[DFT-PBEsol] BaYNaTe3 (Cmcm), on the lattice of BaYAgTe3: calculated band gap = 0.72 eV
[WC] Mo2Ga2C (P63/mmc), -0.8% uniaxial strain along [0001]: calculated band gap = 0.00 eV; vs experiment: unstrained Mo2Ga2C (P63/mmc): band gap 0 eV (metallic, no gap)
[DFT-PBEsol] AlGaTe2 (P4/nmm), -1.5% biaxial strain in the (001) plane, other dimensions held: calculated band gap = 0.00 eV
[GLLB-SC] KSbI4 (C2/m), +1.5% biaxial strain in the (100) plane: calculated band gap = 2.43 eV
[GLLB-SC] H2Ca2O3 (P-3m1), +0.8% uniaxial strain along [11-20]: calculated band gap = 7.65 eV
[DFT (LDA)] ordered In0.5Ga0.5Bi (P3m1): calculated band gap = 0.00 eV
[DFT-HSE06] CsOsF6 (R-3m), +1% uniaxial strain along [1-100]: calculated band gap = 3.65 eV
[OFR2] CaMgNiGa2 (P4/mmm), at 3 GPa: calculated band gap = 0.00 eV
[DFT-r2SCAN] ordered ZrNb2MoSi1.5Ge0.5 (C2): calculated band gap = 0.00 eV
[DFT-HSE06] LiBa4Bi3O12 (Im-3m), -1% uniaxial strain along [111] (remark: doubtful: two programs disagree under PBEsol): calculated band gap = 2.07 eV
[DFT-HSE06] Cu2GeS3 (Imm2), +4.5% biaxial strain in the (100) plane (remark: doubtful): calculated band gap = 0.73 eV; vs experiment: unstrained Cu2GeS3 (Cc): band gap 1.65 eV (powder, 295 K, quantum-efficiency edge)
[MVS] Ge3Sn2C3 (P-6m2): calculated band gap = 0.00 eV
[DFT-HSE06] ordered YAgSe0.75S0.25Te (Pm), +1.8% shear strain between [001] and [010]: calculated band gap = 2.27 eV
[BLYP] Al2Ga2SnO8 (C2/m): calculated band gap = 2.92 eV
[HSE06+D3(BJ)] C4N5Se3 (P-1), at 4.5 GPa: calculated band gap = 0.00 eV
[AM05] Na2LiNiH6 (Fm-3m): calculated band gap = 0.00 eV